HSE06 hybrid DFT predicts that Hg₂PbS₃ [P-3m1] has an electronic density of states near the Fermi level (within about 0.2 eV) of 0.064 states/eV per atom.
r2SCAN meta-GGA predicts that SrCaTi2O6 [P4/mmm] (on the lattice of SrCaHf2O6) has a mean NN distance of 2.202 Å and an average nearest-neighbor distance at the 6-coordinate Ti site of 2.044 Å.
r²SCAN+SOC predicts that BaMgZn₂ [R3m] (-2% [0001] uniaxial strain) (remark: doubtful) has a total energy per atom referenced to zero strain of 1.649 meV per atom.
SevenNet-0 (machine-learned potential) predicts that Ir3Ru4 [Imm2] (remark: without LO-TO splitting) has a highest Γ-point phonon frequency of 191 cm⁻¹.
DFT (PBEsol) predicts that a 2D slab of SnGeTe₄ (remark: doubtful) has an electronic density of states near the Fermi level (within about 0.2 eV) of 0.558 states/eV per atom.
HSE06 hybrid DFT gives Mn₃Co₂IrSi₆ [C2/m] a formation enthalpy of -0.02 eV/atom.
PET-OMat-S (machine-learned potential) gives Nb₅CuAl₄ [P4/mmm] a V/N of 16.6 A^3/atom.
HSE06+D3(BJ) gives SnV₂S₅Te [P3m1] (+1.5% biaxial strain in (0001), no Poisson relaxation) an electronic density of states near the Fermi level (within about 0.2 eV) of 0.063 states/eV per atom, a spin polarisation in the vicinity of the Fermi level of 82.54 % and a largest on-site spin moment of 1.405 Bohr magnetons.
PET-MAD-S 1.6 (machine-learned potential) gives MgCu2SiS2Se2 [C2] a formation enthalpy of -0.75 eV/atom.
revPBE0 gives beta-cristobalite SiO2 [I-42d] a V/N of 15.7 A^3/atom. As measured, SiO2 (P3221) has a volume of 12.55 Å³/atom (diffraction).
GW (G0W0@r²SCAN) gives AuCl₃ [P2₁/c] (biaxially strained by -0.5% in the (001) plane) a calculated band-gap energy of 3.59 eV.
DFT (PBEsol) predicts that V₂Co₃ [Cmcm] has a V/N of 11.1 A^3/atom.
DFT (PBEsol) predicts that omega-phase Ti (+0.5% [0001] uniaxial strain) has a V/N of 16.5 A^3/atom. As measured, unstrained Ti (P63/mmc) has a volume of 17.66 Å³/atom (diffraction).
TASK predicts that NbW₂MoS₈ [Pmm2] has an electronic density of states near the Fermi level (within about 0.4 eV) of 0.245 states/eV per atom.
PET-OMat-S+D3(BJ) (machine-learned potential) predicts that LaHfNO₂ [I2₁2₁2₁] (under an applied pressure of 2.5 GPa) has a V/N of 13.6 A^3/atom.
DD-r²SCANH gives Ni₂GeO₄ [Fd-3m] a largest on-site spin moment of 1.717 Bohr magnetons and an optical transition energy (median) of 10.23 eV. In experiments on it, the ordered moment is 2.2 μB (spinel, for Ni, neutron diffraction).
PET-OMAD-S (machine-learned potential) gives BaAu2HfS4 [I222] (remark: without LO-TO splitting) a highest Γ-point phonon frequency of 344 cm⁻¹.
HSE06 hybrid DFT predicts that V₂Rh₂In [I4/mmm] has a V/N of 14.6 A^3/atom.
rev-vdW-DF2 gives Mg₃CdSn₂Se₆ [P4mm] a V/N of 27.4 A^3/atom.
LDA (VWN) predicts that Au5In [P2/m] has a calculated band-gap energy of 0.00 eV.
DFT (PBEsol) gives CoPd₂ [Cmcm] (spin-parallel state) a lattice parameter a of 3.744 Å, a length of lattice vector b of 11.30 Å, a unit-cell edge length c of 3.797 Å, a ρ of 11.23 g/cm^3 and a mean NN distance of 2.607 Å.
HSEsol predicts that Ag₂MoBr₆ [R-3] has a largest on-site spin moment of 1.841 Bohr magnetons.
PET-OMat-S (machine-learned potential) predicts that Cr₂Mn₄Al₃ [P-3m1] has a formation enthalpy of -0.18 eV/atom.
HSE06 hybrid DFT predicts that NiNbO₃ [R-3c] has a largest on-site spin moment of 1.468 Bohr magnetons.
HSE06 hybrid DFT gives Pb₃NiO₄ [R-3c] a largest on-site spin moment of 1.506 Bohr magnetons.
SOGGA11 gives Mo₄TaN₄ [I4/m] a V/N of 10.7 A^3/atom.
HSE12 predicts that HfV₂SSe₅ [P3m1] has a largest on-site spin moment of 1.420 Bohr magnetons.
LAK gives TiSi₃NbC₅ [P3m1] (remark: doubtful: it includes the strain energy of another functional's geometry) a formation enthalpy of -0.14 eV/atom.
HSE06 hybrid DFT gives AuGe₄ [Ccce] (biaxially strained by +1.2% in the (010) plane) an electronic density of states near the Fermi level (within about 0.2 eV) of 0.337 states/eV per atom, a total energy per atom referenced to zero strain of 2.036 meV per atom and a mean in-plane normal stress in the tension-positive convention of 1.153 GPa.
HSE06 hybrid DFT gives BaMg2LaFe [P4/mmm] (-2% biaxial strain in the (001) plane) an electronic density of states near the Fermi level (within about 0.2 eV) of 0.487 states/eV per atom.
mBJ predicts that Ga₂S₃ [I4₁md] (-2% [001] uniaxial strain) has a hole effective mass mh* harmonically averaged over directions of 0.919 m_0.
TM gives BaCrS2 [P4/nmm] (-1.5% biaxial strain in the (001) plane) a V/N of 22.9 A^3/atom.